First-principles data

Sc2RuCo (space group P4/mmm) | DFT-PBEsol | cell volume per atom: 15 Å³/atom
NaLi2Rh3S6 (space group R-3) | AM05 | cell volume per atom: 16 Å³/atom
Zr6AlN (space group R-3) | DFT-PBEsol | cell volume per atom: 19 Å³/atom
GaO (gallium(II) oxide) (space group Immm) | r2SCAN+D3(BJ) | cell volume per atom: 13 Å³/atom
CaGaBSnO6 (space group R3) | DFT (LDA) | cell volume per atom: 12 Å³/atom
CuGa2Te4 (space group P-42m) | DFT-r2SCAN | cell volume per atom: 30 Å³/atom
Cu4MnTe4 (space group I-42m) | PET-OMat-S (machine-learned potential) | cell volume per atom: 24 Å³/atom
NbIr3 (space group P6_3/mmc) | MACE-MPA-0 (machine-learned potential) | cell volume per atom: 15 Å³/atom; vs expt.: NbIr3 (Pm-3m): volume = 14.72 Å³/atom (diffraction)
Co3CuNi (space group Cm) | HSE12s | cell volume per atom: 13 Å³/atom
Pd3AuSn2Sb6 (space group R-3) | DFT-PBEsol | cell volume per atom: 23 Å³/atom
Pd5Au2Zn2 (space group C2/m) | r2SCAN+SOC | cell volume per atom: 15 Å³/atom
MoNiAs (space group P-62m) | PET-OMat-S (machine-learned potential) | cell volume per atom: 14 Å³/atom
Bi2Ge2O7 (space group C2/m) | DFT-PBEsol | cell volume per atom: 15 Å³/atom
Co3CuAl2 (space group P3m1) | DFT-r2SCAN (remark: doubtful) | cell volume per atom: 12 Å³/atom
Mg2Cd4Se2S3Te (space group Cm) | DFT-r2SCAN | cell volume per atom: 27 Å³/atom
Zr4Ti2Ge3 (space group Amm2) | DFT-PBEsol | cell volume per atom: 19 Å³/atom
Zr4SnSiGe2 (space group Cm) | DFT-r2SCAN | cell volume per atom: 20 Å³/atom
Ta2NbC3 (space group Cmcm) | DFT-PBEsol | cell volume per atom: 11 Å³/atom
BeZn4S3Te2 (space group R3m) | DFT-r2SCAN | cell volume per atom: 22 Å³/atom
TeP2O6ClF (space group P3) | rev-vdW-DF2 | cell volume per atom: 16 Å³/atom
Al5GaNP3As2 (space group Pm) | DFT-r2SCAN | cell volume per atom: 19 Å³/atom
HfZrSnSe6 (space group R3) | r2SCAN+rVV10 | cell volume per atom: 26 Å³/atom
Au3In4Sb2 (space group Immm) | PET-OMAD-S (machine-learned potential) | cell volume per atom: 24 Å³/atom
V2ZnHg3Ga2 (space group Fmmm) | DFT-PBEsol | cell volume per atom: 16 Å³/atom
Pb3Se2Te (space group C2/m) | DFT-r2SCAN | cell volume per atom: 31 Å³/atom
Pb2Zr3O8 (space group C2/m) | DFT-PBEsol | cell volume per atom: 16 Å³/atom
ScS (scandium monosulphide) (space group P6_3/mmc) | DFT-r2SCAN | cell volume per atom: 18 Å³/atom; vs expt.: ScS (Fm-3m): volume = 17.23 Å³/atom (diffraction)
Cs2AgIrCl6 (space group Fm-3m) | DFT-HSE06 | cell volume per atom: 27 Å³/atom
Ti3Mo2Co (space group P4/mmm) | EAM (force field) | cell volume per atom: 16 Å³/atom
NaLiRu2O6 (space group C2) | DFT-r2SCAN | cell volume per atom: 11 Å³/atom
VZn8 (space group I4/mmm) | DFT-r2SCAN | cell volume per atom: 14 Å³/atom
CdZrBi (space group P4/nmm) | DFT-PBEsol | cell volume per atom: 24 Å³/atom